Heusler Co2FeSi by HSEsol -> electronic density of states near the Fermi level (within about 0.4 eV) 0.112 states/eV per atom, near-EF spin polarization 99.89 %, highest spin moment of any atom 3.295 Bohr magnetons [measured: ordered moment 2.6 μB (L2_1 full Heusler, for Fe, 300 K, XMCD at L2)]
titanium chloride TiCl2 (R3m), free-standing 2D crystal, 2 layers thick by r2SCAN+rVV10 -> cleavage energy Ecl 0.29 J m⁻²
Fe-Co-Pt compound Fe9CoPt2 (P4/mmm), aluminum incorporated on the iron sublattice (site 1 of 4), 1/18 substitution by DFT-r2SCAN -> electronic density of states near the Fermi level (within about 0.4 eV) 0.538 states/eV per atom, near-EF spin polarization -48.62 %, total magnetic moment per cell 53.52 Bohr magnetons, highest spin moment of any atom 3.087 Bohr magnetons
nickel silver fluoride NiAgF2 (R-3m), (11-20) surface, slab thickness = 5.8 Å by DFT-HSE06 (remark: doubtful: it includes the strain energy of another functional's geometry) -> specific surface energy 0.67 J m⁻²
MgZn2O3 (P-3m1), (11-20) surface, 6.0 Å film by DFT-HSE06 -> calculated energy band gap 2.23 eV [measured: MgZn2O3 (alloy, P63mc): band gap 3.99 eV (film, optical transmission)]
Zr-Ta-Nb compound ZrTa8Nb2 (C2/m) by DFT-r2SCAN -> length of lattice vector a 17.05 angstrom, b-axis lattice constant 3.315 angstrom, lattice parameter c 7.458 angstrom, mass per unit volume 14.11 g/cm³, ⟨dNN⟩ 2.837 angstrom, ∠(a, c) of the conventional cell 105.6 °
yttrium rhodium aluminum germanide Y3RhAl3Ge2 (P-62m) by r2SCAN+rVV10 -> electronic density of states near the Fermi level (within about 0.4 eV) 0.279 states/eV per atom
magnesium cadmium zinc sulfide MgCdZnS3 (P63mc), (10-10) surface, slab thickness = 3.4 Å by DFT-PBEsol -> electron affinity (EA) 3.60 eV
Mg-La-Cu compound MgLaCu (P-62m), neutral missing copper atom (9-fold site), 27-site supercell by DFT-r2SCAN -> electronic density of states near the Fermi level (within about 0.4 eV) 0.850 states/eV per atom
titanium niobium nitride Ti4Nb3N7 (C2/m), neutral carbon interstitial, 42-site supercell by DFT-PBEsol -> electronic density of states near the Fermi level (within about 0.4 eV) 0.379 states/eV per atom
Ti-V-Cr compound TiV4Cr (C2/m), neutral carbon interstitial, 24-site supercell by OFR2 -> electronic density of states near the Fermi level (within about 0.4 eV) 1.337 states/eV per atom
titanium zinc nitride Ti3ZnN (P63/mmc), oxygen incorporated on the nitrogen sublattice, 1/6 substitution by TASK -> electronic density of states near the Fermi level (within about 0.4 eV) 0.374 states/eV per atom